{"formula": "CaBiF6", "sg": "C2/m", "xc": "rev-vdW-DF2", "volume [Å³ per atom]": 16.3}
{"formula": "intermetallic FeRh4AuGa2", "sg": "P4/mmm", "case": "(001)-plane biaxial strain: -3%", "xc": "DFT-r2SCAN", "density of states within about 0.2 eV of the Fermi level [states/eV per atom]": 0.567, "spin polarisation near the Fermi level [%]": -7.05, "largest spin moment on one atom [μB]": 3.329, "orbital moment of the most magnetic element [μB]": 0.058}
{"formula": "Mn2Cl2BrI", "sg": "Cm", "case": "120° spin spiral", "xc": "DFT-PBEsol", "magnetic moment [μB per atom]": 0.00}
{"formula": "Li2InICl2", "sg": "I-42m", "xc": "AM05", "electron effective mass [electron masses]": 0.59}
{"formula": "Ga5Al3Te3Se5", "sg": "P3m1", "xc": "M06-SX", "calculated band gap [eV]": 1.24}
{"formula": "C14H8ClNO2", "sg": "P212121", "case": "at 1.5 GPa", "xc": "MACE-MPA-0+D3(BJ) (machine-learned potential)", "remark": "doubtful: it relaxed to a cell whose proportions differ from the given one's by over 8%", "volume [Å³ per atom]": 10.2, "experimental value": "C14H8ClNO2 (P212121) at ambient pressure: volume = 10.99 Å³/atom (294 K, diffraction)"}
{"formula": "intermetallic MnCo3Al2Ga2", "sg": "P4/mmm", "case": "25% unlike-species pairs, P4/mmm ordering", "xc": "MACE-MPA-0 (machine-learned potential)", "energy relative to the P4/mmm order with 8% unlike pairs [meV/atom]": 2.306}
{"formula": "ScRhNiSn", "sg": "I-4m2", "case": "on the lattice of ScRhPtSn", "xc": "DFT-r2SCAN", "remark": "doubtful: the average over energy may be far from the value at the Fermi level itself, and can even change the other way", "density of states within about 0.2 eV of the Fermi level [states/eV per atom]": 0.622}
{"formula": "rubidium potassium selenide (RbKSe5)", "sg": "Cm", "xc": "DFT-r2SCAN", "calculated smallest direct gap [eV]": 1.335}
{"formula": "intermetallic Al4Fe2IrRh", "sg": "P4/mmm", "case": "same cell size and shape as Ti4Fe2IrRh", "xc": "PBEsol+DMFT", "largest lasting moment of a d shell in the paramagnet [μB]": 0.744, "largest instantaneous moment of a d shell [μB]": 1.795, "mass enhancement of the quasiparticles": 1.686}
{"formula": "In5Al3P4Sb4", "sg": "R3m", "case": "+0.8% biaxial strain in the (0001) plane", "xc": "DFT-HSE06", "volume [Å³ per atom]": 28.4}
{"formula": "intermetallic HfCrRuAl", "sg": "F-43m", "xc": "DFT-PBEsol", "lowest optical phonon at the zone centre (negative if imaginary) [cm⁻¹]": 195.3}